Simulation summary

Crystal; Space group; Case; Method; Result; expt.
Sr2Pb3; P4/mbm; -; GGA-PBE; "lattice parameter a 8.431 angstrom; lattice constant c 5.025 angstrom; D_calc 7.409 g/cm3; average nearest-neighbor distance 3.277 angstrom; shortest interatomic distance 3.089 angstrom"; a = 8.367, c = 4.883 Å (293 K, diffraction)
LiSrSbS₃; No. 14; -; GGA-PBE; "lattice parameter a 6.004 angstrom; cell parameter along the b axis 12.37 angstrom; lattice constant c 8.083 angstrom; conventional unit cell angle β 91.03 °"; a = 5.93, b = 12.326, c = 7.941 Å (single crystal, 296 K, single-crystal X-ray diffraction, on the paper's own axes)
NbWS₄; No. 187; -; PBE+D3(BJ); "lattice parameter a 3.224 angstrom; lattice constant c 11.98 angstrom"; -
Sr₂ZnWO₆ (strontium zinc tungstate); No. 225; -; r²SCAN; "lattice parameter a 7.963 angstrom; D_calc 6.845 g/cm3; average nearest-neighbor distance 2.112 angstrom; average distance d_avg from Sr to the 12 nearest atoms 2.816 angstrom"; a = 7.956 Å (diffraction)
TiZr₃SSe₇; No. 156; -; PBE+D3(BJ); "lattice parameter a 3.665 angstrom; lattice constant c 23.75 angstrom"; -
TiSi₂O₆; No. 5; -; GGA-PBE; "lattice parameter a 9.473 angstrom; cell parameter along the b axis 5.053 angstrom; lattice constant c 5.766 angstrom"; -
Ta₂NbAsC₂; No. 6; -; r²SCAN; "lattice parameter a 5.703 angstrom; cell parameter along the b axis 2.980 angstrom; lattice constant c 5.834 angstrom; D_calc 10.60 g/cm3; average nearest-neighbor distance 2.218 angstrom; average distance d_avg from As to the 5 nearest atoms 2.659 angstrom"; -
Ga₄Al₂SbAs₅; No. 156; beryllium atom occupying an aluminum lattice site (Be_Al) (site 2 of 2), 25% Be-doped; GGA-PBEsol; "lattice parameter a 4.003 angstrom; lattice constant c 20.01 angstrom; average distance from the dopant site to its 4 nearest neighbors 2.343 angstrom; change in average atomic volume -2.453 %"; -
hexagonal hafnium diboride; -; chlorine atom occupying a boron lattice site (Cl_B), 1/16 substitution; GGA-PBEsol; "lattice parameter a 3.187 angstrom; lattice constant c 3.477 angstrom; average distance from the dopant site to its 3 nearest neighbors 2.159 angstrom; change in average atomic volume 4.778 %"; -
BaSrGa₃Al; No. 156; -; GGA-PBEsol; "lattice parameter a 4.389 angstrom; lattice constant c 9.785 angstrom; D_calc 4.690 g/cm3; average nearest-neighbor distance 2.857 angstrom; shortest interatomic distance 2.534 angstrom"; -
Si₃H; -; isolated sheet; GGA-PBEsol; "lattice parameter a 3.847 angstrom; vertical height h between the lowest and highest atoms 10.02 angstrom"; -
MnTe (manganese telluride); No. 63; -; GGA-PBEsol; "lattice parameter a 3.924 angstrom; cell parameter along the b axis 7.351 angstrom; lattice constant c 5.881 angstrom"; -